Formula; Space group; System; Method; Result; experiment
LuSc; P-6m2; -; r2SCAN+D3(BJ)-ATM; mean density of states in a window of roughly ±0.4 eV centred on E_F 1.561 states/eV per atom; -
NiPt2Fe; P4/mmm; -; GGA-PBE; "mean density of states in a window of roughly ±0.4 eV centred on E_F 0.927 states/eV per atom; spin polarisation near the Fermi level -48.13 %; highest spin magnetic moment among all atomic sites 3.178 μB"; -
PdCo; P-3m1; periodic 3/3 multilayer; GGA-PBE; "mean density of states in a window of roughly ±0.4 eV centred on E_F 1.277 states/eV per atom; spin polarisation near the Fermi level -53.12 %; highest spin magnetic moment among all atomic sites 1.861 μB; orientationally averaged unscreened plasma frequency 5.763 eV; free-carrier plasma energy in the ab plane 6.210 eV; ω_p ∥ c 4.744 eV"; Co0.5Pd0.5 (alloy, Fm-3m): ordered moment = 1.97 μB (for Co, magnetic diffuse neutron scattering)
Zr2Hf2CN3; Cm; periodic 4/4 multilayer; MS2; mean density of states in a window of roughly ±0.4 eV centred on E_F 0.270 states/eV per atom; -